Simulation summary

vdW-DF-cx gives K2EuGeSe5 (P21/c) a ΔHf of -1.06 eV per atom.

vdW-DF2 gives beta-tungsten oxide (W10O29) a unit-cell edge length a of 12.323 angstrom, a lattice parameter b of 3.854 angstrom, a c lattice constant of 24.214 angstrom and a unit cell parameter beta of 94.38 deg. When it is measured, a = 12.08, b = 3.782, c = 23.62 Å (polycrystal, powder X-ray diffraction, on the paper's own axes).